First-principles data

Y3NiB7 in Cmcm
functional: DFT (r2SCAN)
first-neighbor distance r(B–B): 1.72 Å
closest Ni–B contact distance: 2.25 Å
closest Y–B contact distance: 2.61 Å

orthorhombic RuB2
functional: DFT (r2SCAN)
ruthenium 4d occupation number per atom: 7.0
centre of gravity of the occupied Ru 4d states with respect to the Fermi energy: -4.28 eV
boron 2p occupation number per atom: 2.3
centre of gravity of the occupied B 2p states with respect to the Fermi energy: -5.69 eV

Ta8Mn in I4/mmm
functional: DFT (r2SCAN)
volume scaling exponent of the magnetic moment: 3.34
B: 165 GPa

Sr2CoCuN in P4/mmm
functional: DFT (r2SCAN)
closest Co–N contact distance: 1.78 Å
closest Sr–N contact distance: 2.68 Å
closest Sr–Cu contact distance: 3.21 Å

Na2BaWF8 in P-1
functional: r2SCAN+U
closest W–F contact distance: 1.94 Å
closest Na–F contact distance: 2.26 Å
closest Ba–F contact distance: 2.57 Å

Y2Ga8Al in P4/mmm
functional: DFT (r2SCAN)
ε″ (interband, 0.5 eV): 173
ε″ (interband, 0.75 eV): 92
ε″ (interband, 1 eV): 59
ε″ (interband, 1.25 eV): 42
ε″ (interband, 1.5 eV): 37
ε″ (interband, 2 eV): 28

La3CoGa3Sn2 in P-62m
functional: DFT (r2SCAN)
closest Co–Ga contact distance: 2.75 Å
first-neighbor distance r(Ga–Ga): 2.75 Å
closest La–Co contact distance: 2.82 Å
closest Ga–Sn contact distance: 3.08 Å

BaCu2S2 in Fddd
functional: DFT (r2SCAN)
cell volume per atom: 20.0 Å3/atom
observed: BaCu2S2 (Pnma): volume 19.51 Å³/atom (diffraction)